First-principles data

With BEEF-vdW, we obtain for ScSbSe3 (P2_1/m) a theoretical band gap of 0.84 eV. With GGA-PBEsol, we obtain for the Cd2ZnSeTe2(100) surface (I-4m2) (slab thickness = 11.0 Å) a theoretical band gap of 1.19 eV. Calculations on HfNiSb (Pmma) with r2SCAN meta-GGA yield a theoretical band gap of 0.00 eV. With HSEsol, we obtain for the (101) surface of Ta4CoP (P4/mcc) (7.7 Å film) a theoretical band gap of 0.00 eV. With DFT-LDA, we obtain for a sheet of Cu2TeBr6 (R-3) (2 layers) a theoretical band gap of 1.41 eV. With GGA-PBEsol, we obtain for the RbAgO2(100) surface (Cmcm) (slab thickness = 11.6 Å) a theoretical band gap of 0.60 eV. Calculations on the HfZrCuSi4(001) surface (Cmcm) (slab thickness = 9.1 Å) with r2SCAN meta-GGA yield a theoretical band gap of 0.00 eV. Calculations on vacancy-ordered double perovskite Rb2SnBr6 (Fm-3m) with rev-vdW-DF2 yield a theoretical band gap of 0.83 eV. With vdW-DF-C09, we obtain for the (100) surface of LaCoPO (P4/nmm) (9.7 Å film) a theoretical band gap of 0.00 eV. As measured, bulk LaCoPO (P4/nmm) has a band gap of 0 eV (metallic, no gap). Calculations on Na4SnSe4 (P-42_1c) with TM yield a theoretical band gap of 1.74 eV. Experimentally, Na4SnSe4 (tetragonal) has a band gap of 2.17 eV (single crystal). With r2SCAN+rVV10, we obtain for a nanosheet of Hf3TiS4Se4 (Cm) (1L nanosheet) a theoretical band gap of 0.56 eV. With HSE06 hybrid DFT, we obtain for the La2AgCu(010) surface (Pmn2_1) (slab thickness = 15.0 Å) a theoretical band gap of 0.00 eV. With HSE06 hybrid DFT, we obtain for Al2Ga4AsP5 (P1) a theoretical band gap of 2.27 eV. Calculations on ScPd6Sn2 (P-62m) with HSE06 hybrid DFT yield a theoretical band gap of 0.00 eV. With r2SCAN meta-GGA, we obtain for the SrCo2GeP(100) surface (I4mm) (slab thickness = 5.7 Å) a theoretical band gap of 0.00 eV. Calculations on CsRhSeS (R3m) with M05 yield a theoretical band gap of 2.73 eV. Calculations on the (110) surface of ZrIrGa2 (Cmcm) (7.7 Å film) with HSE06 hybrid DFT yield a theoretical band gap of 0.00 eV. Calculations on the (100) surface of CsVSSe2 (P-1) (10.9 Å film) with GGA-PBEsol (remark: doubtful: the gap is so narrow that the bands may be crossed or inverted) yield a theoretical band gap of 0.10 eV. With r2SCAN meta-GGA, we obtain for the Mg2HfO4(100) surface (C2/m) (slab thickness = 10.6 Å) a theoretical band gap of 4.65 eV. With r2SCAN+D3(BJ), we obtain for MgTiZn2 (Fm-3m) a theoretical band gap of 0.00 eV. With HISS+SOC, we obtain for Ag2TeI6 (P-31m) a theoretical band gap of 1.84 eV. With HLE16, we obtain for ScWN3 (P2_1/m) a theoretical band gap of 1.39 eV. With r2SCAN meta-GGA, we obtain for the Ag4Cu5(001) surface (P-1) (slab thickness = 11.6 Å) a theoretical band gap of 0.00 eV. Calculations on a (100)-oriented film of SrFeCoSi2 (thickness of about 12 Å, with substitution of the outermost Sr by Eu) with GGA-PBEsol yield a theoretical band gap of 0.00 eV.